DFT results

MgPt5Al2 in I4/mmm, (100) surface, 8.0 Å film / HSE06 / computed electronic band gap: 0.00 eV
RhZn2Ga in P63/mmc / PET-OMat-S (machine-learned potential) / K0: 110 GPa
MgRh2Zn2, slab cut parallel to the (100) plane, slab thickness of about 14 Å, surface indexed in the ordered cell / HSE06 / computed electronic band gap: 0.00 eV
InAlO3 in Pnma, (100) surface, 10.5 Å film / MACE-MPA-0+D3(BJ) (machine-learned potential) / specific surface energy: 1.75 J/m^2
TaP in I41md, Mn dopant on a Ta site (Mn_Ta), dopant: Mn, 25% / HSE06 (remark: doubtful: the moment doesn't fit the electron count, so bands are partly filled on this k-mesh) / computed energy gap between occupied and unoccupied states: 0.000 eV / net spin magnetization integrated over the cell: 2.593 μ_B / maximum local spin moment: 3.853 μ_B
RbCdSbBr6 in P312 / optPBE-vdW / mean atomic volume: 37.9 Å^3/atom
Nb3C2 in C2/m / PBEsol / computed electronic band gap: 0.00 eV
Sc5AlN6 in Cmmm, neutral H interstitial, 24-atom cell, from the pure elements / r2SCAN+rVV10 (remark: doubtful: it includes the strain energy of another functional's geometry) / defect formation enthalpy ΔHf: 1.07 eV
CdAs2 in I4122, Zn dopant on an As site (Zn_As), substitution level 1/16 / HSE06 / computed maximum gap around the Fermi energy: 0.768 eV / computed energy gap between occupied and unoccupied states: 0.000 eV; vs measured: undoped CdAs2 (I4122): band gap = 1.0 eV (approximate value, crystalline)
IrIn2 in I4/mcm / HSE06 / computed electronic band gap: 0.00 eV
ordered Ta0.875Nb0.125C in P2/m, neutral C monovacancy (V_C) (site 3 of 4), 32-atom supercell / WC / DOS within ~0.4 eV of EF: 0.332 states/eV per atom
HfZrTaS6 in Cm, two-dimensional structure, 1L nanosheet / LDA / DOS within ~0.2 eV of EF: 0.340 states/eV per atom
ZnGePAs in Cc, (010) slab, 11.8 Å thin film / HSE06 / computed Eg^dir: 1.738 eV
IrIn3 in Pnma, (110) slab, 11.1 Å thin film / r²SCAN / specific surface energy: 0.89 J/m^2
LuScO2 in R-3m, (11-20) slab, 3.5 Å thin film / r2SCAN+rVV10 / specific surface energy: 1.26 J/m^2
SiBiTe3, sheet / rMS-RPBEl / ionization potential: 5.30 eV
LaRhNiAl2 in P4/nmm, (100) slab, 6.4 Å thin film / BEEF-vdW (remark: doubtful: it includes the strain energy of another functional's geometry) / specific surface energy: 1.42 J/m^2
Hf2ZrN in Pnna, (100) slab, 11.1 Å thin film / PET-MAD-S 1.6 (machine-learned potential) / specific surface energy: 2.65 J/m^2
ordered PtSe1.2Te0.8 in P-1, P dopant on a Se site (P_Se) (site 2 of 3), substitution level 1/12 / rev-vdW-DF2 (remark: doubtful: it includes the strain energy of another functional's geometry) / substitution energy: 0.27 eV
MgV2O4 in R3m / WC / DOS within ~0.4 eV of EF: 0.491 states/eV per atom / spin polarization around the Fermi energy: 92.79 % / maximum local spin moment: 1.915 μ_B; vs measured: MgV2O4 (tetragonally distorted spinel, I-4m2): ordered moment = 0.47 μB (for V, neutron diffraction)
LaCuIn3 in I4mm, (100) slab, 6.8 Å thin film / WC / work function φ: 3.61 eV
Nb2O2F3 in C2/c, S substituting for O, 1 in 8 / r²SCAN / substitution energy: 3.47 eV
LaIrAl3, slab cut parallel to the (100) plane, ≈9 Å thick, Al → In substitution at the outermost Al sites / rMS-RPBEl (remark: doubtful) / DOS within ~0.2 eV of EF: 0.688 states/eV per atom
LiCaCl3 in R3c, neutral Ca monovacancy (V_Ca), 40-atom supercell / LDA / net spin magnetization integrated over the cell: 2 μ_B / maximum local spin moment: 0.260 μ_B